Simulation summary

DFT (PBE) predicts that Co$_3$Ir$_2$ [Immm, #71] has a magnetic moment per atom of 0.95 μB/atom.
rev-vdW-DF2 predicts that a two-dimensional crystal of vanadium oxymonochloride [Pmmn, #59] (layer count 2) has a magnetic moment per atom of 0.67 μB/atom.
TPSS gives spinel MnCr$_2$O$_4$ (remark: not the ground state) a magnetic moment per atom of 1.57 μB/atom. As measured, it has a saturation moment per atom of 0.1714 μB (net low-temperature moment based on neutron diffraction).
DFT-LDA predicts that a (11$\bar{2}$0) slab of chromium monosilicide [P6$_3$/mmc, #194] (8.3 Å thick layer) has a magnetic moment per atom of 0.96 μB/atom.
RPBE gives tetragonal perovskite monostrontium ruthenate [I4/mcm, #140] a magnetic moment per atom of 0.33 μB/atom. As measured, SrRuO3 (orthorhombic) has a saturation moment per atom of 0.28 μB (low temperature).
WC gives Ru$_3$CoNb$_2$Ti$_2$ [Fmmm, #69] a magnetic moment per atom of 0.24 μB/atom.
SCAN predicts that LiNbO3-type FeGaO$_3$ (remark: not the ground state) has a magnetic moment per atom of 1.00 μB/atom. As measured, FeGaO3 (orthorhombic Pc2_1n, Pna21) has a saturation moment per atom of 0.09 μB (ceramic, 5 K, vibrating sample magnetometry).
RPBE gives Ga$_2$CrNb$_5$ [P$\bar{4}$m2, #115] a magnetic moment per atom of 0.20 μB/atom.